Calculated properties

Cd2In2Te5 (C2, #5) by r2SCAN+rVV10 => shear modulus 14 GPa, Young's modulus 36 GPa
KZr2O2N (P-3m1, #164) by r2SCAN meta-GGA => shear modulus 76 GPa, Young's modulus 194 GPa
Ag8Cd3MnSn4Te12SeS3 (Pm, #6) by r2SCAN+rVV10 => formation energy -0.3 eV per atom
Li2BeNb2O5 (R3m, #160) by r2SCAN meta-GGA => electronic permittivity by r2SCAN 7.20
Ba4Cu5Ag (C2/m, #12) by r2SCAN meta-GGA => volume 36 Å³ per atom
Cs2SnGeS4 (P21/c, #14) by r2SCAN+rVV10 => density 3.62 g/cm³, energy above competing phases 68 meV/atom, cohesive energy 3.61 eV/atom
zircon-type ScVO4 (I41/amd) by HSE06 hybrid DFT => calculated least direct gap 4.17 eV [experiment: optical gap 3.49 eV (77 K, lowest band of the luminescence excitation spectrum)]
MgSiN2 (Pmc21, #26) by a search for surface states (r2SCAN) => calculated semilocal surface band gap 2.64 eV